Simulation summary

- orthorhombic CsMgAuS2 (Cmme, orthorhombic): PET-OMat-S (machine-learned potential) (remark: without LO-TO splitting) highest optical phonon frequency at Γ 355 1/cm
- Zr3SiC (Pm-3m): DFT (PBEsol) density of states within about 0.2 eV of the Fermi energy 0.766 states/eV per atom, G_H 32.70 GPa, Hill Young's modulus E_H 91.49 GPa, elastic modulus C11 220.3 GPa, elastic modulus C12 116.4 GPa, elastic modulus C44 23.77 GPa
- Mg2Cd2HgSe5 (Imm2): MACE-MPA-0 (machine-learned potential) (remark: without LO-TO splitting) highest optical phonon frequency at Γ 270 1/cm
- rhombohedral boron monoselenide (R-3m, rhombohedral): PBEsol+D3(BJ) calculated smallest valence-to-conduction band gap at the same k-point 2.860 eV
- tetragonal LaNiAl3 (I-4m2, tetragonal): hybrid DFT (HSE06) volume 19 A^3/atom
- InS (R-3m): rVV10 lowest optical-branch frequency at the BZ center (negative for an imaginary mode) 45.20 1/cm
- tetragonal CdMg3O4 (P-4m2, tetragonal): AM05 lowest optical-branch frequency at the BZ center (negative for an imaginary mode) 87.52 1/cm
- spinel CdAl2O4 (Fd-3m): mBEEF volume 11 A^3/atom
- monoclinic antimony(III) selenide (P2_1/m, monoclinic): r2SCAN+rVV10 (remark: doubtful: it relaxed to a cell whose proportions differ from the given one's by over 8%) volume 28 A^3/atom [expt.: Sb2Se3 (Pnma): volume 27.09 Å³/atom (diffraction)]
- scheelite-type lead(II) molybdate: GW (G0W0@r2SCAN) calculated band gap 4.4 eV
- orthorhombic tantalum(V) oxide (Pmmn, orthorhombic): DFT (r2SCAN) (remark: doubtful: two programs disagree under PBEsol) avg. NN distance r_NN 1.902 Å, minimum distance from O to its nearest neighbors 1.860 Å
- MgSc2GeO6 (P-3m1), -0.8% biaxial strain in the (0001) plane: GAM calculated band gap 0.0 eV
- cubic Fe7Ga (Fm-3m, cubic): PET-OMat-S (machine-learned potential) elastic modulus C11 94.20 GPa, elastic modulus C12 149.1 GPa, elastic modulus C44 71.59 GPa
- cubic AlB3N4 (P-43m, cubic), P = 4 GPa: DFT (PBEsol) lowest optical-branch frequency at the BZ center (negative for an imaginary mode) 453.8 1/cm, isotropic average of the lattice thermal conductivity tensor at 300 K 153.5 W/mK, direction-averaged lattice contribution to the thermal conductivity at 300 K with every element isotopically pure 162.1 W/mK
- Sr2Au (Fm-3m): DFT (PBEsol) density of states within about 0.2 eV of the Fermi energy 1.016 states/eV per atom, ⟨v_F⟩ 3.714 10⁵ m/s, G_H 6.28 GPa, Hill Young's modulus E_H 17.47 GPa, elastic modulus C11 54.81 GPa, elastic modulus C12 12.57 GPa
- CuAu-type InGaP2, uniaxial strain ε = -0.5% along [001]: DFT (r2SCAN) cell parameter a 4.008 Å, c 5.685 Å, mass density 4.482 g/cm3, avg. NN distance r_NN 2.424 Å, minimum distance from Ga to its nearest neighbors 2.389 Å, longest center-to-vertex distance in the Ga coordination polyhedron 2.389 Å
- tetragonal TiMoCu (P4/nmm, tetragonal): LAK density of states within about 0.2 eV of the Fermi energy 0.469 states/eV per atom
- Na2TeO3 (P321): DFT (PBEsol) m_e* 1.08 mₑ
- trigonal Pt2Al3 (P-3m1, trigonal): DFT (PBEsol) (remark: without LO-TO splitting) highest optical phonon frequency at Γ 357 1/cm
- monoclinic HfZr2B2 (C2/m, monoclinic): r2SCAN+SOC volume 17 A^3/atom
- 2H-WSe2 (P63/mmc): rev-vdW-DF2 volume 21 A^3/atom [expt.: volume 20.15 Å³/atom (diffraction)]
- L12 CrPd3 (Pm-3m, cubic): DFT (r2SCAN) (remark: not the ground state) volume 15 A^3/atom
- tetragonal TiZn2Si (P4/mmm, tetragonal): hybrid DFT (HSE06) lowest optical-branch frequency at the BZ center (negative for an imaginary mode) 155.1 1/cm
- monoclinic magnesium molybdate (C2/c, monoclinic): rVV10 (remark: doubtful) orientationally averaged effective hole mass (harmonic average) 1.450 mₑ